Computed values

Calculations on Al₇P₆As [R3m, No. 160] with PET-MAD-S 1.6 (machine-learned potential) yield a cell volume per atom of 20.8 A^3/atom.
With WC, we obtain for LiNaGa₂S₄ [I4̄, No. 82] a cell volume per atom of 21.8 A^3/atom.
Experiment gives unstrained Li3NbO4 (C2/m) a volume of 9.48 Å³/atom (300 K, diffraction). With HSE06, we obtain for Li₃NbO₄ [I4/mmm, No. 139] ((110) in-plane biaxial strain of +0.75%) a cell volume per atom of 9.0 A^3/atom.
When NaKSe (Pnma) is measured, the volume is 28.00 Å³/atom (diffraction). Calculations on NaKSe [P4/nmm, No. 129] with HSE06 yield a cell volume per atom of 31.3 A^3/atom.
Calculations on PdPtAg2 [F222] with HISS yield a cell volume per atom of 16.2 A^3/atom.
Calculations on HfPdIn₂ [P4/mmm, No. 123] with GGA-PBEsol yield a cell volume per atom of 19.0 A^3/atom.
Measurements on unstrained TiPd3 (Pm-3m) find a volume of 13.94 Å³/atom (diffraction). With HSEsol, we obtain for L12 TiPd₃ ((001) in-plane biaxial strain of +2%) a cell volume per atom of 14.5 A^3/atom.
With r2SCAN+rVV10, we obtain for Mn₆SSe₂Te₃ [Pm, No. 6] (remark: not the ground state) a cell volume per atom of 27.9 A^3/atom.
With MACE-MPA-0 (machine-learned potential), we obtain for In₄AlAs₃Sb₂ [R3m, No. 160] ((0001) in-plane biaxial strain of +0.75%) a cell volume per atom of 31.2 A^3/atom.
Calculations on Zn₂SeTe [P3m1, No. 156] (under 1 GPa) with GGA-PBEsol yield a cell volume per atom of 24.7 A^3/atom.
With GGA-PBEsol, we obtain for ZrMo₂SiC₄ [P3m1, No. 156] ((101̄0) in-plane biaxial strain of -1%) a cell volume per atom of 12.5 A^3/atom.
Calculations on YTlSe₂ [P6₃/mmc, No. 194] with PET-OMat-S (machine-learned potential) yield a cell volume per atom of 29.5 A^3/atom.